| Compound | Space group | Method | Formation enthalpy [eV/atom] | expt. |
|---|---|---|---|---|
| Rb2ZnBr4 | Pnma | r2SCAN+rVV10 | -1.62 | - |
| AgGaCr4Se8 | No. 216 | r2SCAN | -0.77 | - |
| zircon-type thorium(IV) silicate | - | r2SCAN | -3.63 | formation enthalpy -2117.5 kJ/mol (thorite, 298.15 K) |
| Ba(PF6)2 (barium hexafluorophosphate) | No. 115 | r2SCAN+rVV10 | -3.16 | - |
| Li2ZnGeO4 (lithium zinc orthogermanate) | No. 31 | r2SCAN | -2.04 | - |
| W2MoSe6 | No. 187 | r2SCAN+rVV10 | -0.65 | - |
| Cu3VTe2Se2 | Cmm2 | r2SCAN | -0.44 | - |
| CeNiGe | No. 194 | r2SCAN | -0.75 | - |
| BiS2 (bismuth disulfide) | No. 12 | r2SCAN+rVV10 | -0.33 | - |
| double perovskite barium ytterbium niobate | - | r2SCAN | -3.30 | - |
| YWN3 | No. 63 | r2SCAN | -1.20 | - |
| La2Ga4O9 | No. 55 | r2SCAN | -2.58 | - |
| AgInW2O8 | P2/c | r2SCAN | -1.98 | - |
| ordered Hf0.5Ti0.5O2 | No. 119 | r2SCAN | -3.52 | HfTiO4 (orthorhombic alpha-PbO2 type, disordered, Pbcn): formation enthalpy -2034 kJ/mol (powder, 298 K, oxide-melt solution calorimetry with tabulated oxide enthalpies) |
| HfSn2F8 | No. 12 | r2SCAN+rVV10 | -3.16 | - |
| FeP2O6 | No. 15 | r2SCAN+U | -2.29 | - |